Computed values

compound & symmetry & case & method & remark & result & lab value \\
\hline
CaPPt & P6$_3$/mmc & - & r²SCAN & without LO-TO splitting & highest Γ-point phonon frequency 337 1/cm & - \\
ordered In$_{0.6}$Ga$_{0.4}$As & Imm2 & - & HISS & - & calculated band-gap energy 1.1 eV & - \\
Br$_2$Cs & C2/m & - & r²SCAN & - & atomic volume 45 Å³/atom & - \\
CdKNaSe$_2$ & I-4m2 & - & SCAN+rVV10 & - & harmonic mean of the directional hole effective masses 0.480 mₑ & - \\
IrSbP & P21/c & - & SevenNet-0 (machine-learned potential) & - & atomic volume 19 Å³/atom & - \\
CsLaS$_2$ & R-3m & - & PBEsol & - & lowest zone-centre optic mode frequency (negative when imaginary) 55.27 1/cm & - \\
ordered In$_{0.8}$Al$_{0.2}$P & Imm2 & - & B3LYP & - & calculated lowest direct bandgap 2.034 eV & In0.8Al0.2P (P63mc): band gap = 1.8 eV (nanostructure, 300 K, broad cathodoluminescence peak assigned to the shell) \\
RuV$_5$ & Cmmm & (100) plane strained biaxially by +1.5%, remaining dimensions unchanged & r²SCAN & without LO-TO splitting & highest Γ-point phonon frequency 290 1/cm & - \\
MgS$_2$Se$_4$Zn$_5$ & Cm & - & r²SCAN & - & harmonic mean of the directional hole effective masses 0.407 mₑ & - \\
SScTi & P4/nmm & - & WC & doubtful: it includes the strain energy of another functional's geometry & ΔH$_f$ -1.3 eV per atom & - \\
L12-ordered CoPt$_3$ & - & +1.5% equibiaxial strain in (001) & PET-OMat-S (machine-learned potential) & - & strain energy per atom 4.924 meV per atom; direction-averaged in-plane stress σ$_{ip}$ (positive for tension) 3.479 GPa & - \\
F$_6$IrLu & R-3 & - & TM & - & calculated band-gap energy 2.6 eV & - \\
Ba2Rh2Zn & R-3m & -2.4% biaxial strain in the (0001) plane, other dimensions held & TASK & doubtful & density of states N(E) averaged over approximately E$_F$ ± 0.2 eV 0.572 states/eV per atom & - \\
Cs2InBiI6 & R-3 & - & r²SCAN & - & harmonic mean of the directional hole effective masses 0.095 mₑ & - \\
Si$_2$TaTi$_2$ & P4/mbm & - & HSE06 & - & second-order elastic constant C$_{33}$ 224.4 GPa; second-order elastic constant C$_{44}$ 135.7 GPa; ν$_H$ 0.229; polycrystalline P-wave velocity 6.821 km s⁻¹; polycrystalline transverse sound velocity 4.042 km s⁻¹; θ$_D$ from elastic constants 539.5 K & - \\
CdMg$_2$Se$_5$Zn$_2$ & R3m & +1.5% equibiaxial strain in (0001) & PBEsol & - & lowest zone-centre optic mode frequency (negative when imaginary) 31.15 1/cm & - \\